formula; space group; system; functional; remark; result; experimental value
SnLi2N2; No. 164; +0.5% uniaxial strain along [0001]; PBE+D3; -; "energy difference ΔE with respect to the unstrained lattice 0.144 meV atom⁻¹; stress along the uniaxial loading direction (positive for tension) 0.871 GPa"; -
MoTiSi4; No. 22; -; PET-MAD-S 1.6 (machine-learned potential); -; formation enthalpy -0.47 eV/atom; -
ordered Sn0.5Si0.5P; No. 156; -; PBE; -; formation enthalpy -0.04 eV/atom; -
W3GeSi5; No. 42; -2% uniaxial strain along [001]; LAK; doubtful; density of electronic states g(E) within roughly 0.2 eV on either side of the Fermi level 0.065 states/eV per atom; -
1T-PtSe2; P-3m1; -; r²SCAN+rVV10; doubtful: it relaxed to a cell whose proportions differ from the given one's by over 8%; lowest zone-centre optic mode frequency (negative when imaginary) 175.6 cm⁻¹; -
Ti3Zr2Ba2O12; No. 148; +3% uniaxial strain along [11-20]; PBEsol; -; calculated VBM–CBM gap 2.82 eV; -
Li2TaNbO6; R-3; +0.5% uniaxial strain along [11-20]; HSE06@PBE; -; calculated VBM–CBM gap 4.81 eV; -
Si5C7; No. 8; -; r²SCAN; -; V/N 10.5 Å³/atom; -
AlTlSSe; No. 160; -; SevenNet-l3i5 (machine-learned potential); -; lowest zone-centre optic mode frequency (negative when imaginary) 32.71 cm⁻¹; -
tetragonal BaTiO3; P4mm; at 2.5 GPa; HSE06; -; calculated VBM–CBM gap 3.23 eV; BaTiO3 (P4mm) at ambient pressure: band gap 3.2 eV
ordered W0.8Mo0.2N; No. 187; -1% uniaxial strain along [0001]; PBEsol; -; "density of electronic states g(E) within roughly 0.2 eV on either side of the Fermi level 0.523 states/eV per atom; energy difference ΔE with respect to the unstrained lattice 1.622 meV atom⁻¹; stress along the uniaxial loading direction (positive for tension) -5.425 GPa"; -
ZrNbSr2O6; No. 123; at 10 GPa; PBE; -; density of electronic states g(E) within roughly 0.2 eV on either side of the Fermi level 0.198 states/eV per atom; -